DFT results

HSE06@PBE predicts that high quartz (silica) (under biaxial strain of +3% in the (0001) plane) has a theoretical Eg (direct) of 7.678 eV. In experiments on unstrained SiO2 (P42/mnm), the optical gap is 8.75 eV (single crystal, 290 K, optical absorption threshold).
HSE06+D3(BJ)-ATM predicts that monoclinic sodium magnesium gallium oxide NaMgGaO3 (#15) has a theoretical Eg (direct) of 4.109 eV.
AM05 predicts that trigonal Pt-Cu-Al compound PtCuAl3 (#156) (under biaxial strain of -1% in the (0001) plane) has a V/N of 15.1 Å³ per atom.
PET-OMat-S (machine-learned potential) predicts that a nanosheet of gallium(II) sulfide (GaS) has an in-plane ⟨Y2D⟩ of 75.11 N/m.